Computed values

Calculations on AgAl in P-6m2, No. 187 with PBE yield a lattice parameter a of 2.961 Å, a length of lattice vector c of 4.453 Å, a crystal density of 6.621 g/cm³ and an average nearest-neighbor distance ⟨dNN⟩ of 2.807 Å. Calculations on Fe2Pt3Ni3 in Pmm2, No. 25 ((001)-plane biaxial strain: +2.4%) with PBEsol yield a lattice parameter a of 3.728 Å, a unit cell dimension b of 5.416 Å, a length of lattice vector c of 5.141 Å, a crystal density of 13.97 g/cm³, an average nearest-neighbor distance ⟨dNN⟩ of 2.483 Å and a shortest Pt–neighbor distance in the first coordination shell of 2.447 Å. With PBEsol, we obtain for CaFe2HfO6 in R32, No. 155 (3 GPa) a lattice parameter a of 5.307 Å, a length of lattice vector c of 12.28 Å, a crystal density of 7.086 g/cm³, an average nearest-neighbor distance ⟨dNN⟩ of 1.952 Å, a shortest O–neighbor distance in the first coordination shell of 1.876 Å and a maximum first-shell O–neighbour separation r_max of 2.013 Å. With PBEsol, we obtain for Mn3FeNi4 in P4/mmm, No. 123 ((001)-plane biaxial strain: -1%) a lattice parameter a of 2.671 Å, a length of lattice vector c of 12.96 Å, a crystal density of 8.185 g/cm³, an average nearest-neighbor distance ⟨dNN⟩ of 2.485 Å, a shortest Ni–neighbor distance in the first coordination shell of 2.472 Å and a maximum first-shell Ni–neighbour separation r_max of 2.671 Å. Calculations on W3MoSe8 in Pmm2, No. 25 (+3% [010] uniaxial strain) with PBE+D3(BJ) yield a lattice parameter a of 3.276 Å, a unit cell dimension b of 13.16 Å, a length of lattice vector c of 5.675 Å, a crystal density of 8.684 g/cm³, an average nearest-neighbor distance ⟨dNN⟩ of 2.536 Å and a shortest W–neighbor distance in the first coordination shell of 2.532 Å. Calculations on Na2HgO2 in I4/mmm, No. 139 with PBE yield a lattice parameter a of 3.468 Å, a length of lattice vector c of 13.51 Å, a crystal density of 5.697 g/cm³, an average nearest-neighbor distance ⟨dNN⟩ of 2.150 Å, a shortest Hg–neighbor distance in the first coordination shell of 2.011 Å and a maximum first-shell Hg–neighbour separation r_max of 2.011 Å. In experiments on it, a = 3.413, c = 13.3 Å (diffraction). Calculations on tsumoite (BiTe) with PBE+D3(BJ) yield a lattice parameter a of 4.418 Å, a length of lattice vector c of 23.78 Å, a crystal density of 8.343 g/cm³, an average nearest-neighbor distance ⟨dNN⟩ of 3.098 Å, a shortest Te–neighbor distance in the first coordination shell of 3.070 Å and a maximum first-shell Te–neighbour separation r_max of 3.245 Å. Experimentally, it has a = 6.47 Å (298 K) and a density of 8.23 g/cm³ (tsumoite). Calculations on Cu4BiAs3S4 in Pm with PBEsol yield a lattice parameter a of 5.413 Å, a unit cell dimension b of 3.860 Å, a length of lattice vector c of 11.49 Å, a crystal density of 5.646 g/cm³, an average nearest-neighbor distance ⟨dNN⟩ of 2.290 Å and a ∠(a, c) of the conventional cell of 90.01 deg. Calculations on HfTa2NbC4 in Cmmm with PBE yield a lattice parameter a of 6.390 Å, a unit cell dimension b of 9.035 Å, a length of lattice vector c of 3.191 Å, a crystal density of 12.29 g/cm³, an average nearest-neighbor distance ⟨dNN⟩ of 2.249 Å and a shortest Hf–neighbor distance in the first coordination shell of 2.274 Å. Calculations on a nanosheet of MnFeSSe with PBEsol (remark: doubtful) yield a lattice parameter a of 3.542 Å, a unit cell dimension b of 3.753 Å, an average nearest-neighbor distance ⟨dNN⟩ of 2.231 Å, an out-of-plane distance between the outermost atoms of 2.698 Å, a shortest S–neighbor distance in the first coordination shell of 2.185 Å and a maximum first-shell S–neighbour separation r_max of 2.205 Å. Calculations on HT-clinoenstatite MgSiO3 ((001)-plane biaxial strain: +0.75%) with PBE yield a lattice parameter a of 10.27 Å, a unit cell dimension b of 8.920 Å, a length of lattice vector c of 5.365 Å, a crystal density of 2.951 g/cm³, an average nearest-neighbor distance ⟨dNN⟩ of 1.713 Å and a shortest Si–neighbor distance in the first coordination shell of 1.609 Å. Experiment gives unstrained MgSiO3 (enstatite, Pbca) a density of 3190 kg/m³. Calculations on Si-I with PBEsol yield a lattice parameter a of 5.435 Å, a crystal density of 2.324 g/cm³, an average nearest-neighbor distance ⟨dNN⟩ of 2.354 Å and a shortest Si–X distance (X any atom) of 2.354 Å. Experiment gives it a = 5.431 Å (face-centred cubic) and a density of 2.3 g/cm³ (bulk).